Computed values

Task: estimate the r²SCAN result for aluminum niobate (AlNbO₄) [Fd3̄m].
Answer: formation energy per atom -2.94 eV per atom

Q: What does optB88-vdW give for TiWRu6Al4 [Pmmm] (1 + 1 superlattice) (remark: doubtful: it includes the strain energy of another functional's geometry)?
A: The formation energy per atom is -0.62 eV per atom.

Q: What does r²SCAN give for ordered In₀.₅Al₀.₅Sb [P6₃mc]?
A: The formation energy per atom is -0.02 eV per atom.

Q: What does vdW-DF3-opt1 give for Zr2Al3 [Fdd2] (remark: doubtful: it includes the strain energy of another functional's geometry)?
A: The formation energy per atom is -0.53 eV per atom.
Experiment gives it a formation enthalpy of -298 kJ/mol (orthorhombic Al3Zr2 type (oF40), 298 K, solution calorimetry in liquid Al).

Q: What does AM05 give for Ba₂AlGaSn₂H₂ [P3m1] (1/1 SL) (remark: doubtful: it includes the strain energy of another functional's geometry)?
A: The formation energy per atom is -0.57 eV per atom.

Q: What does GGA-PBEsol give for Fe4Ni2AlGa [P-4m2] (1 + 1 superlattice)?
A: The formation energy per atom is -0.24 eV per atom.

Task: estimate the vdW-DF-cx result for Sc2VPO8 [P2/c] (2 + 2 superlattice) (remark: doubtful: it includes the strain energy of another functional's geometry).
Answer: formation energy per atom -3.10 eV per atom

Q: What does MACE-MPA-0 (machine-learned potential) give for FeCo₂Pt₂Pd₃ [P4/nmm] (2/2 SL)?
A: The formation energy per atom is -0.04 eV per atom.

Task: estimate the MS-PBEl result for LaYAs2Te2 [Pmc21] (1 + 1 superlattice).
Answer: formation energy per atom -1.26 eV per atom

Q: What does mBEEF give for LaAlY₂Ag₄ [P4/nmm] (2/2 SL) (remark: doubtful: it includes the strain energy of another functional's geometry)?
A: The formation energy per atom is -0.35 eV per atom.

Task: estimate the rev-vdW-DF2 result for titanium disulfide (TiS₂) [P6₃/mmc].
Answer: formation energy per atom -1.32 eV per atom
As measured, TiS2 (P-3m1) has a formation enthalpy of -407 kJ/mol (powder, thermochemical tables of Kubaschewski et al.).

Task: estimate the HSE result for CuNiZn2Ge [P2/c] (2 + 2 superlattice).
Answer: formation energy per atom -0.15 eV per atom

Task: estimate the r2SCAN+rVV10 result for NiPtGe4 [P21212] (2 + 2 superlattice).
Answer: formation energy per atom -0.21 eV per atom

Q: What does r²SCAN give for VMo₂ [P3̄m1]?
A: The formation energy per atom is -0.12 eV per atom.

Task: estimate the r2SCAN+D3(BJ)-ATM result for AlY3C [Pm-3m].
Answer: formation energy per atom -0.58 eV per atom

Q: What does HSE give for V₃Al [Pm3̄n] (remark: doubtful: it includes the strain energy of another functional's geometry)?
A: The formation energy per atom is -0.18 eV per atom.

Q: What does SOGGA11 give for Lu2SbAs [R-3m] (remark: doubtful: it includes the strain energy of another functional's geometry)?
A: The formation energy per atom is -1.48 eV per atom.

Q: What does DFT-LDA give for Hf₂CoSb [P2₁/m] (remark: doubtful: it includes the strain energy of another functional's geometry)?
A: The formation energy per atom is -0.54 eV per atom.

Task: estimate the vdW-DF-cx result for HfZrTeSe [Pm] (1/1 SL) (remark: doubtful: it includes the strain energy of another functional's geometry).
Answer: formation energy per atom -0.97 eV per atom

Task: estimate the SevenNet-l3i5 (machine-learned potential) result for Si₂Ge₂N₄SO [Cm] (2/2 SL).
Answer: formation energy per atom -0.80 eV per atom

Task: estimate the GGA-PBEsol result for LiCuAl₂S₄ [I4̄].
Answer: formation energy per atom -1.06 eV per atom

Task: estimate the SevenNet-l3i5 (machine-learned potential) result for Cr₂B₃ [Cmcm].
Answer: formation energy per atom -0.48 eV per atom

Q: What does PET-MAD-S 1.6 (machine-learned potential) give for alpha-ZrSi [Pnma]?
A: The formation energy per atom is -1.00 eV per atom.
Experiment gives ZrSi (Pnma) a formation enthalpy of -35 kcal/mol, or -0.759 eV/atom (B27 orthorhombic).

Q: What does RPA@PBEsol give for Co₅Pd [P6̄m2] (remark: doubtful: it includes the strain energy of another functional's geometry)?
A: The formation energy per atom is 0.01 eV per atom.

Q: What does PET-OMat-S (machine-learned potential) give for NbZnCd₂ [P4/mmm]?
A: The formation energy per atom is 0.08 eV per atom.

Q: What does GGA-PBEsol give for VCrSnC [P-3m1]?
A: The formation energy per atom is -0.22 eV per atom.

Q: What does r²SCAN give for Co₂Al₂SiGe [P4mm] (1/1 SL) (remark: doubtful: it includes the strain energy of another functional's geometry)?
A: The formation energy per atom is -0.33 eV per atom.

Task: estimate the GGA-PBEsol result for copper indium telluride (CuInTe₂) [Pmn2₁].
Answer: formation energy per atom -0.18 eV per atom
In experiments on CuInTe2 (I-42d), the formation enthalpy is -107.1 kJ/mol.

Task: estimate the r²SCAN result for TaVIr2 [P4/mmm] (4 + 4 superlattice).
Answer: formation energy per atom -0.59 eV per atom

Q: What does GGA-PBEsol give for Fe2MnPt2Ni [P4mm] (remark: not the ground state)?
A: The formation energy per atom is -0.11 eV per atom.

Q: What does r²SCAN give for Ga₄P₂SbAs [Pm] (2/2 SL)?
A: The formation energy per atom is -0.37 eV per atom.

Q: What does MACE-MPA-0 (machine-learned potential) give for V₂B₃ [Cmcm]?
A: The formation energy per atom is -0.80 eV per atom.
Experiment gives it a formation enthalpy of -82.5 kcal/mol (298 K).